TaTi2Sn2Se10 (C2/m), sheet, 1 layer
functional: HSE06+D3(BJ)
remark: doubtful: the cells may differ in a second way, such as a distortion that only some of them made, so their differences needn't come from the stated change
electronic DOS in a window of about ±0.2 eV centered on the Fermi energy: 0.246 states/eV per atom

sodium ferrite (NaFeO₂) (Pc)
functional: PBEsol
largest local spin magnetic moment μ_spin: 3.277 μ_B
measured: NaFeO2 (β, Pna21): ordered moment = 4.2 μB (for Fe, 290 K)

hafnium tin oxide (Hf₃SnO₈) (P2)
functional: r2SCAN
E_form: -3.39 eV/atom

Li2ZnSnSe4 (Pc), Te substituting for Se (site 2 of 4), 1 in 16
functional: vdW-DF-cx
remark: doubtful: it includes the strain energy of another functional's geometry
substitution energy: 0.62 eV

barium niobium oxide (BaNb₄O₆) (P4/mmm), Pb on the Nb site (PbNb) (5-fold site), x_Pb = 6.25%
functional: optB86b-vdW
electronic DOS in a window of about ±0.4 eV centered on the Fermi energy: 0.251 states/eV per atom

CoNiCu3Al5 (P4mm), (110) surface, 4.1 Å film
functional: r2SCAN
mean NN distance: 2.489 Å
slab thickness d between the centres of the outermost atoms: 2.175 Å
shortest interatomic distance: 2.423 Å

cerium palladium silicide (CePd₂Si₂), thin (100)-oriented layer, slab thickness of about 8 Å
functional: PBEsol
remark: doubtful
electronic DOS in a window of about ±0.2 eV centered on the Fermi energy: 1.850 states/eV per atom

cesium tribromide (CsBr₃) (R3̄m)
functional: r²SCAN+D3(BJ)-ATM+SOC
remark: doubtful: it includes the strain energy of another functional's geometry
E_form: -1.29 eV/atom
measured: CsBr3 (Pnma): formation enthalpy = -432.6 kJ/mol (298.15 K, National Bureau of Standards evaluation of measurements)

yttrium tantalum carbide (Y₂Ta₂C₃) (C2/m)
functional: r2SCAN
calculated energy gap: 0.00 eV

Sc-Hf-Zr compound Sc₈Hf₂Zr (P1̄), Ta on the Sc site (TaSc) (next to 2 Hf, 9 Sc and 1 Zr), sublattice concentration 1/24
functional: MACE-MPA-0 (machine-learned potential)
substitution energy: 0.43 eV

magnesium antimonide (Mg₅Sb) (Cmmm)
functional: HSE06
electronic DOS in a window of about ±0.4 eV centered on the Fermi energy: 0.346 states/eV per atom

CoO₈Cl₂ (R3̄), ultrathin sheet, 2 layers thick
functional: r2SCAN
ionization potential (IP): 7.80 eV

Ti₄C₃Ge (P6₃/mmc)
functional: LDA
electronic DOS in a window of about ±0.4 eV centered on the Fermi energy: 0.286 states/eV per atom

ordered In₀.₁₂₅Ga₀.₈₇₅P (Amm2), Se on the P site (SeP) (site 3 of 4), sublattice concentration 1/16
functional: HSE06
remark: doubtful: it includes the strain energy of another functional's geometry
substitution energy: 1.03 eV

BaH₂O₇Cl₂ (C2/c), Se on the O site (SeO) (site 4 of 4), sublattice concentration 1/14
functional: r²SCAN0
calculated widest gap in the density of states around EF: 4.727 eV
calculated energy gap between occupied and unoccupied states: 4.727 eV

gallium aluminum arsenide (Ga₄Al₃As₇) (P1)
functional: rev-vdW-DF2
calculated widest gap in the density of states around EF: 1.042 eV
calculated energy gap between occupied and unoccupied states: 1.042 eV

lead indium gallium oxide (Pb₂InGa₃O₈) (R3̄m)
functional: MACE-MPA-0+D3(BJ) (machine-learned potential)
aggregate shear-wave velocity VS: 1.484 km/s
elastic Debye temperature θD: 211.4 K

Y-Fe-Ga compound Y₃Fe₄Ga₄ (I4̄3m)
functional: PBEsol+DMFT
largest screened d-shell local moment in the paramagnetic phase: 0.664 μ_B
largest instantaneous d-electron local moment: 1.885 μ_B
mass enhancement m*/m: 1.533

Mg4PtSn (R-3m), In substituting for Mg (10-fold site), 6.25% In
functional: rev-vdW-DF2
remark: doubtful: the k-mesh, or the interpolation on it, may be too coarse
electronic DOS in a window of about ±0.4 eV centered on the Fermi energy: 0.344 states/eV per atom

Ti₃CN₂ (Cmcm)
functional: HSE06
electronic DOS in a window of about ±0.4 eV centered on the Fermi energy: 0.284 states/eV per atom

Ag-Sn compound AgSn₄ (P4/nbm), (101) surface plane, 4.4 Å thick layer
functional: r2SCAN
remark: doubtful
electronic DOS in a window of about ±0.2 eV centered on the Fermi energy: 0.361 states/eV per atom

Ta₄GaTe₃SeS₄ (R3m)
functional: r²SCAN+SOC
volume per atom: 23.9 A^3/atom

Hg₃ZnSeTe₃ (R3m)
functional: PBEsol+D3(BJ)
calculated energy gap between occupied and unoccupied states: 0.000 eV

Mg-Ni compound MgNi₅ (Cmmm)
functional: PET-OMat-S (machine-learned potential)
remark: without LO-TO splitting
highest optical phonon frequency at Γ: 353 1/cm